DFT results

crystal & symmetry & system & functional & result & experiment \\
\hline
CsSrCO3F & P-6m2 & -1% biaxial strain in the (11-20) plane & HSE06 & unit-cell parameter a 5.367 Å; unit-cell edge length c 4.906 Å; density 4.029 g/cc; average nearest-neighbor distance 1.869 Å; shortest bond length from Sr to its first coordination sphere 2.453 Å; longest Sr bond length in the first coordination shell 2.731 Å & - \\
Y2ScGaN4 & Pmm2 & - & HSE06 & unit-cell parameter a 3.256 Å; b-axis lattice constant 4.744 Å; unit-cell edge length c 6.481 Å; density 5.780 g/cc; average nearest-neighbor distance 2.242 Å & - \\
La6CoSn2 & P-62m & -0.75% biaxial strain in the (0001) plane & r²SCAN & unit-cell parameter a 8.400 Å; unit-cell edge length c 4.512 Å; density 6.804 g/cc; average nearest-neighbor distance 3.171 Å; shortest bond length from Co to its first coordination sphere 2.917 Å; longest Co bond length in the first coordination shell 2.917 Å & - \\
Sr6ZnAl & Fmmm & - & r²SCAN & unit-cell parameter a 8.072 Å; b-axis lattice constant 8.074 Å; unit-cell edge length c 20.97 Å; density 3.005 g/cc; average nearest-neighbor distance 3.571 Å & - \\
B20-type MnGe & - & - & GGA-PBEsol & unit-cell parameter a 4.681 Å; density 8.264 g/cc; average nearest-neighbor distance 2.385 Å; shortest bond length from Ge to its first coordination sphere 2.385 Å; longest Ge bond length in the first coordination shell 2.897 Å & a = 4.769 Å (B20 cubic, 10 K, neutron powder diffraction) \\
HfZrI4Cl2 & C2 & - & r2SCAN+D3(BJ) & unit-cell parameter a 7.284 Å; b-axis lattice constant 12.40 Å; unit-cell edge length c 6.285 Å; density 4.963 g/cc; average nearest-neighbor distance 2.705 Å; conventional unit cell angle β 90.27 deg & - \\
MgPd2 & Pnma & - & r²SCAN & unit-cell parameter a 5.483 Å; b-axis lattice constant 4.133 Å; unit-cell edge length c 8.099 Å; density 8.584 g/cc; average nearest-neighbor distance 2.672 Å & a = 5.442, b = 4.167, c = 8.013 Å (powder X-ray diffraction, on the paper's own axes) \\
Ga4PAsSb2 & Amm2 & at 1 GPa & HSE06 & unit-cell parameter a 4.115 Å; b-axis lattice constant 8.229 Å; unit-cell edge length c 11.67 Å; density 5.279 g/cc; average nearest-neighbor distance 2.473 Å; shortest bond length from Ga to its first coordination sphere 2.414 Å & - \\
Mo3S4Se2 & Cm & - & HSE06+D3 & unit-cell parameter a 15.64 Å; b-axis lattice constant 3.178 Å; unit-cell edge length c 7.314 Å; density 5.739 g/cc; average nearest-neighbor distance 2.408 Å; conventional unit cell angle β 114.0 deg & - \\
In2Ga2P3Sb & Cm & -3% equibiaxial strain in (010) & GGA-PBEsol & unit-cell parameter a 13.34 Å; b-axis lattice constant 4.199 Å; unit-cell edge length c 6.931 Å; density 5.068 g/cc; average nearest-neighbor distance 2.428 Å; shortest bond length from In to its first coordination sphere 2.463 Å & - \\
CsTiSe2 & C2/c & -3% equibiaxial strain in (100) & HSE06 & unit-cell parameter a 8.103 Å; b-axis lattice constant 12.64 Å; unit-cell edge length c 5.903 Å; density 3.990 g/cc; average nearest-neighbor distance 2.769 Å; shortest bond length from Cs to its first coordination sphere 3.743 Å & - \\
WTiS2Se2 & P-6m2 & - & r2SCAN+D3(BJ) & unit-cell parameter a 3.315 Å; unit-cell edge length c 12.46 Å; density 6.354 g/cc; average nearest-neighbor distance 2.481 Å; shortest bond length from Ti to its first coordination sphere 2.430 Å; longest Ti bond length in the first coordination shell 2.430 Å & - \\